With PBEsol, we obtain for L10 AlMn (under uniaxial strain of +1% in the [100] direction) a volume of 12.8 Å³/atom.

With vdW-DF2, we obtain for InTe in C2/m, monoclinic a volume of 41.6 Å³/atom. In experiments on InTe (Fm-3m), the volume is 29.22 Å³/atom (diffraction).